Calculated properties

formula  symmetry  case  theory  remark  result  measured
intermetallic TiMo4Al3  #139  -  EAM (force field)  -  lowest optical phonon at the zone centre (negative if imaginary) 76.94 cm⁻¹  -
SrPtTeO6  #149  -4.5% (0001) biaxial strain, out-of-plane dimension fixed  PBEsol  -  static permittivity 8.4  -
indium gallium aluminum nitride InGa3AlN5  #160  under biaxial strain of -1.6% in the (0001) plane  PET-OMat-S (machine-learned potential)  without LO-TO splitting  top optical phonon 761 cm⁻¹  -
rhombohedral KNbO3  #160  -  r2SCAN  without LO-TO splitting  top optical phonon 591 cm⁻¹  highest zone-centre phonon 600 cm⁻¹ (A1(TO) frequency)
nickel tin nitride Ni3SnN  #221  -  HSE06  -  volume 11.5 Å³ per atom  -
chalcopyrite-type CuPN2  -  -2.4% strain applied along the [001] axis  HSE06  -  computed band gap 3.24 eV  -
Th2N2ClF  #160  -  PBEsol  -  highest zone-centre vibration of the computed cell 619.5 cm⁻¹  -
Zn5SSe3Te  #44  -  r2SCAN  -  lowest optical phonon at the zone centre (negative if imaginary) 48.89 cm⁻¹; mean lattice thermal conductivity at 300 K 10.90 W/(m K); mean lattice thermal conductivity at 300 K with a single isotope of each element 11.30 W/(m K)  -
silver mercury gallium sulfide AgHg2GaS4  #121  +2% (001) biaxial strain, out-of-plane dimension fixed  r2SCAN+SOC  -  energy relative to the unstrained cell 7.635 meV/atom; mean in-plane stress, positive in tension 2.479 GPa  -
Zn4Hg2Se4TeS  #8  -  PBEsol  -  energy of formation -0.45 eV per atom  -
sodium thallium barium bromide NaTlBa2Br6  #146  -  r2SCAN-L  -  mean electron mass 1.20 electron masses  -
calcium lanthanum tantalum oxide Ca2LaTaO6  #148  under 5 GPa pressure  r2SCAN  -  lattice constant a 5.873 Å; lattice constant c 14.01 Å; density 5.902 g/cm³; mean distance to the nearest neighbour 2.084 Å; shortest distance from Ca to its first shell of neighbours 2.277 Å; longest distance from Ca to its first shell of neighbours 2.523 Å  -